DFT results

Q: What does PBE give for CuAl (space group C2/m)?
A: The average volume per atom is 13.8 Å3/atom.

Q: What does PBEsol give for a substitutional oxygen impurity at the nitrogen site in InTi₂N MAX phase (on 1 of 8 sublattice sites)?
A: The unit-cell parameter a is 3.047 Å, the c-axis length is 13.94 Å, the average of the 6 shortest interatomic distances from the doping site is 2.110 Å and the ΔV_atom/V_atom is -0.108 %.

Task: estimate the r²SCAN+SOC result for a substitutional tin impurity at the aluminum site (next to 3 Al, 3 Cu, 3 Ni and 1 Pt) in Al₃CuNiPt (space group R3m) (on 1 of 12 sublattice sites) (remark: doubtful: it includes the strain energy of another functional's geometry).
Answer: substitution energy E_sub 0.38 eV

Task: estimate the r²SCAN result for AlIn₅P₄As₂ (space group Cm).
Answer: calculated max. energy gap near E_F 1.086 eV and calculated HOMO-LUMO energy gap ΔE_HL 1.086 eV

Q: What does rev-vdW-DF2 give for a neutral Al vacancy in AlB3N4 (space group Pm) (32-atom cell, from the pure elements)?
A: The formation enthalpy is 4.86 eV.

Q: What does PBE0@PBE give for a neutral Si vacancy (site 1 of 4) in Si (space group P-1) (32-atom cell)?
A: The calculated max. energy gap near E_F is 1.248 eV and the calculated HOMO-LUMO energy gap ΔE_HL is 1.248 eV.
In the lab, undoped Si (diamond cubic, Fd-3m) shows a band gap of 1.1 eV.

Q: What does PBEsol give for the MgTe(110) surface (space group Fm3̄m) (4.2 Å thick film)?
A: The EA is 3.47 eV.

Task: estimate the PET-OMat-S (machine-learned potential) result for ordered Ge₀.₇Sn₀.₂Si₀.₁ (space group Imm2).
Answer: bulk modulus 52 GPa

Q: What does PBE+D3 give for the Mg₃H₂Cl₄(100) surface (space group I4/mmm) (10.9 Å thick film) (remark: doubtful: it includes the strain energy of another functional's geometry)?
A: The γ_surf is 0.33 J m⁻².

Q: What does PBEsol give for the NbTiSi₄(010) surface (space group Amm2) (3.5 Å thick film)?
A: The vacuum work function is 4.71 eV.

Task: estimate the PET-OMat-S (machine-learned potential) result for ordered AgPTe₂.₅S₀.₅ (space group C2) (remark: doubtful: it relaxed to a cell whose proportions differ from the given one's by over 8%).
Answer: average volume per atom 29.0 Å3/atom

Q: What does PBEsol give for the β-Y₂Si₂O₇(110) surface (16.1 Å thick film)?
A: The IP is 6.37 eV.

Task: estimate the MACE-MPA-0 (machine-learned potential) result for BaNaP (space group P6̄2m).
Answer: average volume per atom 28.6 Å3/atom
Measurements on BaNaP (P-62m) find a volume of 28.37 Å³/atom (diffraction).

Task: estimate the PBE+D3(BJ) result for a sheet of InSb₂S₄Cl (space group C2/m) (2L).
Answer: cleavage energy E_cl 0.51 J m⁻²

Task: estimate the r²SCAN result for 1T-TiSe₂ (remark: doubtful: it includes the strain energy of another functional's geometry).
Answer: enthalpy of formation -1.27 eV/atom

Q: What does PW91 give for ordered Ta₀.₅Nb₀.₅Bi (space group Pc)?
A: The calculated electronic band gap is 0.00 eV.

Q: What does PBE give for ordered NaTa₀.₅Nb₀.₅O₃ (space group R3̄)?
A: The unit-cell parameter a is 5.546 Å and the c-axis length is 13.72 Å.

Q: What does RPBE give for the (110) surface of AlN (space group F-43m) (14.0 Å film)?
A: The IP is 5.57 eV.
Measurements on AlN (P63mc) find an ionisation energy of 9.5 eV (air-exposed epitaxial film, unchanged after sputter and anneal, synchrotron ARUPS).

Q: What does LDA give for YLaGeI₂ (space group R3m)?
A: The second-order elastic constant C33 is 34.54 GPa, the second-order elastic constant C44 is 10.97 GPa and the ν (Hill average) is 0.254.

Q: What does PBE give for a sheet of Hf2ZrSe2S3Te?
A: The average nearest-neighbour interatomic distance is 2.613 Å, the separation of the outermost nuclei along the surface normal is 3.474 Å, the unit-cell parameter a is 3.755 Å, the b is 19.46 Å, the average distance from S to its 3 nearest neighbors is 2.551 Å and the average distance from Se to its 3 nearest neighbors is 2.699 Å.

Q: What does optB88-vdW give for the (11-20) surface of Al2AsSb (space group R3m) (12.6 Å film) (remark: doubtful: it includes the strain energy of another functional's geometry)?
A: The γ_surf is 0.71 J m⁻².

Q: What does PBE give for W substituting for Ta in TiTaAl4 (space group Amm2) (1 in 6)?
A: The substitution energy E_sub is 0.80 eV.

Q: What does LDA give for the α-NiS(101̄0) surface (8.8 Å thick film)?
A: The vacuum work function is 5.56 eV.

Task: estimate the HSEsol result for a sheet of MoS₂.
Answer: EA 4.27 eV